HISS gives a nanosheet of W<sub>2</sub>S<sub>3</sub>Te (C2/m, #12) (1 monolayer) a computed min. direct gap of 2.171 eV.

r2SCAN predicts that Rb<sub>4</sub>OBr<sub>2</sub> (I4/mmm, #139) has a computed min. direct gap of 0.916 eV.

HSE06 gives a (100)-oriented Rb<sub>2</sub>Cs<sub>2</sub>OAt<sub>2</sub> surface (I4/mmm, #139) (d<sub>slab</sub> = 11.3 Å) a computed min. direct gap of 1.953 eV.

HSE06 gives CdGa2GeO6 (C2/c) a computed min. direct gap of 3.539 eV.

HSE12s predicts that a (11-20)-oriented CsGeBiBr<sub>6</sub> surface (P312, #149) (d<sub>slab</sub> = 10.9 Å) has a computed min. direct gap of 3.528 eV.

HSE06+D3(BJ) gives a nanosheet of WSSe (Pm, #6) (2 monolayers) a computed min. direct gap of 2.052 eV and a direction-averaged hole mass m<sub>h</sub> (harmonic mean) of 1.008 m_e. As measured, WSSe (alloy, P63/mmc) has an optical gap of 1.77 eV (1 layer, micro-photoluminescence peak).

HSE12 gives a (11-20)-oriented Cd<sub>3</sub>Mg<sub>2</sub>SeTe<sub>4</sub> surface (R3m, #160) (d<sub>slab</sub> = 6.8 Å) a computed min. direct gap of 2.785 eV.

HISS+SOC gives a (100)-oriented Ag<sub>4</sub>Sr surface (I4/mmm, #139) (d<sub>slab</sub> = 4.3 Å) (remark: doubtful) a computed min. direct gap of 0.415 eV.

HLE17 gives a (100)-oriented Hg<sub>3</sub>SSe<sub>2</sub> surface (Cmc2<sub>1</sub>, #36) (d<sub>slab</sub> = 6.4 Å) a computed min. direct gap of 1.677 eV.

rVV10 gives TiZr<sub>2</sub>HfS<sub>8</sub> (Pm, #6) a computed min. direct gap of 0.544 eV.

HSE06 gives the (001) surface of SnS (P4/nmm) (11.5 Å film) a computed min. direct gap of 1.494 eV. Experiment gives bulk SnS (orthorhombic, Pnma) a smallest direct gap of 1.3 eV (approximate).

HSE06 predicts that a (11-20)-oriented La<sub>2</sub>Cu<sub>2</sub>GeSn surface (P-6m2, #187) (d<sub>slab</sub> = 4.4 Å) (remark: doubtful) has a computed min. direct gap of 0.598 eV.

sX-LDA gives the (100) surface of SrCaTe4 (P4/nbm) (10.3 Å film) a computed min. direct gap of 1.508 eV.

r²SCAN+D3(BJ) predicts that a nanosheet of Zr<sub>2</sub>Hf<sub>2</sub>S<sub>7</sub>Se (Cm, #8) (1 monolayer) has a computed min. direct gap of 1.338 eV.

HSE06 gives lutetium scandium oxide (Pnma, #62) a computed min. direct gap of 6.542 eV.

HSE06 gives a (010)-oriented Bi<sub>3</sub>AsTe<sub>3</sub> surface (P2<sub>1</sub>/m, #11) (d<sub>slab</sub> = 4.3 Å) a computed min. direct gap of 0.857 eV.

HSE06 gives AlIn<sub>2</sub>As<sub>3</sub> (Cmc2<sub>1</sub>, #36) a computed min. direct gap of 1.096 eV.

rSCAN predicts that TlLiKSb (R3m, #160) has a computed min. direct gap of 1.150 eV.

AM05 predicts that a (100)-oriented In<sub>5</sub>P<sub>4</sub>As surface (I-4, #82) (d<sub>slab</sub> = 14.0 Å) has a computed min. direct gap of 1.157 eV.

LDA predicts that a (010)-oriented In<sub>2</sub>PSb surface (Cm, #8) (d<sub>slab</sub> = 4.4 Å) has a computed min. direct gap of 1.699 eV.

TM gives the (110) surface of CaPtP (Pmc21) (11.5 Å film) (remark: doubtful: the gap is so narrow that the bands may be crossed or inverted) a computed min. direct gap of 0.072 eV.

HSE06 gives B8 baria a computed min. direct gap of 3.840 eV. In experiments on BaO (NaCl type, Fm-3m), the smallest direct gap is 3.98 eV (single crystal, 2 K, direct gap at X point).

PBEsol predicts that a (100)-oriented barium trisulfide surface (Aea2, #41) (d<sub>slab</sub> = 3.4 Å) has a computed min. direct gap of 1.000 eV. When BaS3 (P-421m) is measured, the optical gap is 2.6 eV (give or take 0.1, at room temperature, from a Tauc plot of transmittance, on a polycrystalline film).

HSE06 gives Cd4ZnS4Se (R3m) a computed min. direct gap of 2.080 eV.

LDA predicts that MgZrN2 (I41/amd) has a computed min. direct gap of 0.450 eV.

HSE06 gives a (010)-oriented zinc tin trioxide surface (Pnc2, #30) (d<sub>slab</sub> = 7.8 Å) a computed min. direct gap of 2.627 eV. Experimentally, bulk ZnSnO3 (R-3) has an optical gap of 3.7 eV (at an unstated temperature, by optical absorption).

r2SCAN gives a (11-20)-oriented TlY<sub>2</sub>CsSe<sub>4</sub> surface (P-6m2, #187) (d<sub>slab</sub> = 10.3 Å) a computed min. direct gap of 2.137 eV.

PBEsol predicts that a (100)-oriented lithium ozonide surface (Imm2, #44) (d<sub>slab</sub> = 5.4 Å) has a computed min. direct gap of 1.133 eV.

HSE06+D3(BJ) predicts that a nanosheet of MoWS<sub>3</sub>Se (C2/m, #12) (2 monolayers) has a computed min. direct gap of 1.987 eV and a direction-averaged hole mass m<sub>h</sub> (harmonic mean) of 1.163 m_e.

HISS predicts that CdLiRbS<sub>2</sub> (C2/m, #12) has a computed min. direct gap of 3.371 eV and a direction-averaged hole mass m<sub>h</sub> (harmonic mean) of 0.879 m_e.

LDA gives scheelite lutetium(III) phosphate a computed min. direct gap of 5.732 eV. As measured, LuPO4 (I41/amd) has an optical gap of 8.6 eV (host exciton creation energy).

HSE12 gives a (100)-oriented ZnLiKTe<sub>2</sub> surface (C2/m, #12) (d<sub>slab</sub> = 12.0 Å) a computed min. direct gap of 2.641 eV.